As measured, MoO3 (Pnma) has a band gap of 2.8 eV (powder, diffuse reflectance).
Q: What does HSE give for MoO3 [R3c]?
A: The computed band gap is 3.7 eV.

Task: estimate the r²SCAN+rVV10 result for Tb7Cu3Te12 [P1, triclinic] (remark: 4f levels left out).
Answer: computed band gap 0.6 eV

Q: What does DD-RSH-CAM with spin-orbit coupling give for BaLu2Hf4S12 [C2/m, monoclinic]?
A: The computed band gap is 3.1 eV.

Q: What does r²SCANh give for Pb8RhTi15O39F [Cm, monoclinic]?
A: The computed band gap is 3.2 eV.